| compound | space group | system | method | remark | result | measured |
|---|---|---|---|---|---|---|
| AgAuS | P2_1/m, monoclinic | (100) face | r2SCAN | - | surface energy σ 0.1 J/m² | - |
| Tl4PbTe3 | I4/mcm, tetragonal | (112) face | r2SCAN | perhaps lowered by a distortion | surface energy σ 0.2 J/m² | - |
| Ag4SnTe5 | I-4, tetragonal | - | r2SCAN+rVV10 | - | modulus of elasticity in shear 7 GPa; elastic modulus (E) 19 GPa | - |
| orthorhombic perovskite strontium zirconate | Pnma, orthorhombic | - | r2SCAN+rVV10 | - | cell volume per atom 14 Å^3/atom | volume 13.79 Å³/atom (diffraction) |